Simulation summary

zinc blende BP by r2SCAN meta-GGA -> cell volume per atom 12 Å³/atom [lab value: volume = 11.77 Å³/atom (diffraction)]
ZrTiCr$_2$Fe$_2$ (No. 38) by PET-OMat-S (machine-learned potential) (remark: without LO-TO splitting) -> highest phonon wavenumber at q = 0 (without LO–TO splitting) 346 1/cm
CdZnTiSe$_4$ (No. 82), (001) biaxial strain, ε = -3% by GGA-PBEsol -> hole effective mass (harmonic mean over directions) 0.610 m0, strain energy 8.252 meV atom⁻¹, average in-plane stress (tensile positive) -1.705 GPa
PtSeTe (P3m1), at 1 GPa by PBE+D3(BJ) -> density of states within about 0.2 eV of the Fermi energy 0.338 states/eV per atom, mean carrier speed at the Fermi energy 5.273 10⁵ m/s
Re$_2$SeTe$_3$ (No. 156) by rev-vdW-DF2 -> net magnetization 0.1 μB/atom
TlBGaAl$_2$As$_5$ (No. 160) by PET-OMat-S (machine-learned potential) -> lowest zone-center optical phonon frequency (negative if imaginary) 26.29 1/cm
In5GaSe5S (P3m1), +3% uniaxial strain along [1-100] by PBEsol+D3 -> cell volume per atom 27 Å³/atom
CrTiWN$_3$ (No. 156) by PET-OMat-S (machine-learned potential) -> E$_f$ -0.7 eV/atom
In$_2$PAs (No. 115), external pressure of 1 GPa by GGA-PBEsol -> change in cell volume -1.519 %
Zr$_3$CN$_2$ (No. 12) by PET-OMAD-S (machine-learned potential) -> cell volume per atom 12 Å³/atom
Ag$_2$PbGeS$_4$ (No. 12) by LAK (remark: doubtful: it includes the strain energy of another functional's geometry) -> E$_f$ -0.2 eV/atom [lab value: Ag2PbGeS4 (phase not stated): formation enthalpy = -303.6 kJ/mol (298 K, saturated solid solution based on the compound, extrapolated from 240-290 C, EMF)]
rhombohedral B$_4$C by GGA-PBEsol -> cell volume per atom 7 Å³/atom
tetragonal SrZrO$_3$ (No. 140), -2% [110] uniaxial strain by rigid-ion Morse (force field) -> strain energy 5.774 meV atom⁻¹, uniaxial stress σ (positive in tension) -6.703 GPa
BaSrTi2O6 (Pm), at 1.5 GPa by GGA-PBEsol -> cell volume per atom 12 Å³/atom
ZrPtS$_4$ (No. 10), (100) biaxial strain, ε = +0.75% by PET-OMAD-S+D3(BJ) (machine-learned potential) -> strain energy 0.947 meV atom⁻¹, average in-plane stress (tensile positive) 1.049 GPa
YPd2Si2 (I4/mmm) by GGA-PBEsol -> bulk modulus K 145 GPa